According to PBE, SrPbTi$_{2}$O$_{6}$ [Pmm2] has a V/N of 13.9 Å3/atom.
According to PET-OMAD-S (machine-learned potential), t-zirconium dioxide (+3.6% biaxial strain parallel to (001)) has a V/N of 11.7 Å3/atom. In the lab, unstrained ZrO2 (P42/nmc) shows a volume of 11.16 Å³/atom (diffraction).
At the PBE level, Pt2Ge [P63/mmc] (at 10 GPa) shows a V/N of 15.1 Å3/atom.
According to PET-OMat-S (machine-learned potential), PbSb2O6-type SrSb2O6 [P-31m] (-3% uniaxial strain along [0001]) has a V/N of 14.7 Å3/atom. In experiments on unstrained SrSb2O6 (P-31m), the volume is 14.35 Å³/atom (294 K, diffraction).
At the r2SCAN+rVV10 level, WSTe [R3m] shows a V/N of 21.5 Å3/atom.
At the PBEsol level, MgCdAl$_{4}$O$_{8}$ [F$\bar{4}$3m] shows a V/N of 10.1 Å3/atom.
According to MACE-MPA-0 (machine-learned potential), PbSn [R$\bar{3}$m] (+3% biaxial strain parallel to (10$\bar{1}$0)) has a V/N of 30.5 Å3/atom.
According to PBEsol, cesium antimonide [P6$_{3}$/mmc] has a V/N of 49.0 Å3/atom.
According to MACE-MPA-0 (machine-learned potential), TlFeO3 [R-3c, #167] has a V/N of 12.3 Å3/atom. As measured, TlFeO3 (Pnma) has a volume of 11.28 Å³/atom (diffraction).
At the GFN1-xTB (tight binding) level, W$_{3}$VS$_{2}$Se$_{6}$ [Pm] shows a V/N of 17.6 Å3/atom.
According to PBEsol, cobalt distannide [I4/mcm] (-1.5% biaxial strain parallel to (001)) has a V/N of 17.4 Å3/atom. As measured, unstrained CoSn2 (I4/mcm) has a volume of 18.42 Å³/atom (diffraction).
According to PET-OMat-S (machine-learned potential), YPdC$_{2}$ [Amm2] has a V/N of 13.8 Å3/atom.
According to PBEsol, Na$_{2}$CuCl$_{3}$ [P$\bar{3}$m1] (at a pressure of 12 GPa) has a V/N of 16.0 Å3/atom.
According to PBEsol, AuAgZn$_{2}$ [P4/mmm] has a V/N of 15.2 Å3/atom. As measured, AuAgZn2 (Fm-3m) has a volume of 15.60 Å³/atom (diffraction).
According to PET-OMat-S+D3(BJ) (machine-learned potential), indium nitride (+1% biaxial strain parallel to (0001)) has a V/N of 15.9 Å3/atom. When unstrained InN (P63mc) is measured, the volume is 15.39 Å³/atom (diffraction).
According to r²SCAN, rock-salt GeS [Fm-3m] (at 2.5 GPa) has a V/N of 18.9 Å3/atom. Measurements on GeS (Pnma) at ambient pressure find a volume of 20.48 Å³/atom (diffraction).
According to EAM (force field), WTi$_{2}$ [I4/mmm] (-0.75% biaxial strain parallel to (001)) (remark: doubtful: it relaxed to a cell whose proportions differ from the given one's by over 8%) has a V/N of 16.9 Å3/atom.
At the PET-OMat-S (machine-learned potential) level, titanium monoselenide [Pnma] shows a V/N of 17.6 Å3/atom. When it is measured, the volume is 17.56 Å³/atom (diffraction).
According to PET-OMat-S (machine-learned potential), CuHgZnO$_{3}$ [Cm] (at a pressure of 8 GPa) has a V/N of 11.3 Å3/atom.
According to MACE-MPA-0 (machine-learned potential), WMoB$_{4}$ [P$\bar{3}$m1] (-1.2% biaxial strain parallel to (0001)) has a V/N of 9.2 Å3/atom.
According to r²SCAN, W$_{2}$Ta$_{2}$Ge$_{3}$Si$_{5}$ [Pm] has a V/N of 14.5 Å3/atom.
At the PBE level, L12 Ni$_{3}$Fe [Pm$\bar{3}$m] shows a V/N of 11.1 Å3/atom. As measured, Ni3Fe (Pm-3m) has a volume of 11.14 Å³/atom (diffraction).
According to PBE, WReO6 [P4/mmm] (at 10 GPa) has a V/N of 13.3 Å3/atom.
At the PBE+D3 level, LiInPCl [R3m] shows a V/N of 24.2 Å3/atom.
At the PBE level, WC-type niobium nitride [P$\bar{6}$m2] shows a V/N of 10.9 Å3/atom. As measured, it has a volume of 10.44 Å³/atom (diffraction).
At the PET-OMAD-S (machine-learned potential) level, SrZrGe$_{2}$Si$_{2}$ [Imm2] shows a V/N of 20.6 Å3/atom.
At the PBEsol level, Ge$_{2}$ZrTiO$_{6}$ [R3m] shows a V/N of 13.1 Å3/atom.
According to SevenNet-l3i5 (machine-learned potential), ZrVN$_{2}$ [P$\bar{3}$m1] has a V/N of 10.8 Å3/atom.
According to RPBE, SiSn [P$\bar{3}$m1] has a V/N of 28.4 Å3/atom.
At the PBE+D3(BJ) level, VPt$_{3}$Te$_{8}$ [P2/m] shows a V/N of 24.5 Å3/atom.
At the GFN1-xTB (tight binding) level, W4SSe7 [P3m1] (-3% uniaxial strain along [11-20]) shows a V/N of 18.1 Å3/atom.
At the SevenNet-l3i5 (machine-learned potential) level, cassiterite (tin dioxide) shows a V/N of 12.6 Å3/atom. Measurements on it find a volume of 11.92 Å³/atom (diffraction).